Computed values

Q: What does PBE with independent particles and HSE06's gap, at long wavelengths give for B-type Tm₂O₃ (gap: HSE06, wavelength: 589, thickness: 500)?
A: The long-wave refractive index by independent particles is 1.97 and the long-wave birefringence by independent particles is 0.037.
Experiment gives it a refractive index of 2.015 (B-type, at 589 nm, only one index listed).

Task: estimate the r²SCAN+rVV10 result for Cl1 Cu2 F5 K2 [P4/mbm].
Answer: calculated least direct gap 1.30 eV

Task: estimate the HSE06 result for Ba3 Bi3 La1 [R3c].
Answer: calculated band gap 0.9 eV

Q: What does vdW-DF3-opt2 give for demicheleite-(Cl) (BiSCl) [Pnma]?
A: The formation energy is -0.8 eV per atom.
Experimentally, BiSCl (Pnma) has a formation enthalpy of -208 kJ/mol, or -0.717 eV per atom (give or take 0.023, at 298 K, from decomposition pressures).

Q: What does PBE give for Cr1 Cs1 F6 Pd1 [I4̄m2]?
A: The density is 3.57 g/cm³, the energy above competing phases is 107 meV/atom, the cohesive energy is 3.89 eV/atom and the states at Fermi level is 1.02 per eV per atom.

Q: What does r²SCAN+rVV10 give for Ag1 I2 La1 S1 [R3̄m]?
A: The magnetic moment is 0.0 μB per atom.

Q: What does PBEsol+DMFT at 600 K with a fixed double counting give for Hf2CrFeGe2 [P21/m] (double counting: fixed, kelvin: 600)?
A: The magnetic ions' share of the states at the poorer edge of the gap by DMFT, taken as 0 if there is no gap or a wide band sets it is 0.0 %.

Q: What does r2SCAN give for Na3 O5 Os1 [P3₁21]?
A: The density is 4.80 g/cm³, the energy above competing phases is -21 meV/atom and the cohesive energy is 4.39 eV/atom.

Task: estimate the r²SCAN+U result for CrOF2 [I41/amd].
Answer: volume 15 Å³ per atom

Q: What does r²SCAN+rVV10 give for As1 Mn4 Rb1 S3 [I4mm]?
A: The density is 4.09 g/cm³, the energy above competing phases is 82 meV/atom and the cohesive energy is 3.93 eV/atom.

Task: estimate the r2SCAN result for Co1 H7 Mg2 [Fm3̄m] (NSP calculation).
Answer: density 2.91 g/cm³ and cohesive energy 2.55 eV/atom

Task: estimate the PBE+U result for O11 Si2 V4 [P1].
Answer: calculated least direct gap 0.83 eV

Q: What does r2SCAN give for Ba1 Cs1 Cu1 F5 [C2/c]?
A: The magnetic moment is 0.0 μB per atom.

Task: estimate the optB86b-vdW result for Ba2 Cl2 O5 Si2 [R32].
Answer: magnetic moment 0.0 μB per atom

Task: estimate the r2SCAN result for F6 Ga1 Li1 Rb2 [R3̄m].
Answer: magnetic moment 0.0 μB per atom

Task: estimate the r2SCAN result for Ca5 Ir1 Si2 [Fmmm].
Answer: magnetic moment 0.0 μB per atom

Q: What does PBE against the same mixture give for cubic K₂SiH₆ (compare: mixture)?
A: The energy in PBE above the mixture of its competing phases is -55 meV per atom.

Task: estimate the r2SCAN result for Au1 Ge2 Ni1 [P3̄m1].
Answer: magnetic moment 0.0 μB per atom

Q: What does PBE give for Ni3 Pt1 [P6₃/mmc]?
A: The density is 12.62 g/cm³, the energy above competing phases is 28 meV/atom, the cohesive energy is 5.00 eV/atom and the states at Fermi level is 2.02 per eV per atom.

Task: estimate the r2SCAN result for Sn1 Y1 [I4₁/amd].
Answer: formation energy -0.8 eV per atom

Task: estimate the r²SCAN+rVV10 result for Ge1 Lu1 Se3 [R3̄].
Answer: density 6.13 g/cm³, energy above competing phases 15 meV/atom and cohesive energy 4.52 eV/atom

Task: estimate the PBE result for SrRu2Si2 [I4/mmm].
Answer: volume 18 Å³ per atom

Task: estimate the r2SCAN result for Cr5 Fe1 S8 [P2/m].
Answer: formation energy -1.0 eV per atom

Q: What does r²SCANh give for LiV2F6 [P42/mnm]?
A: The largest atomic moment is 1.91 μB and the magnetisation is 0.58 T.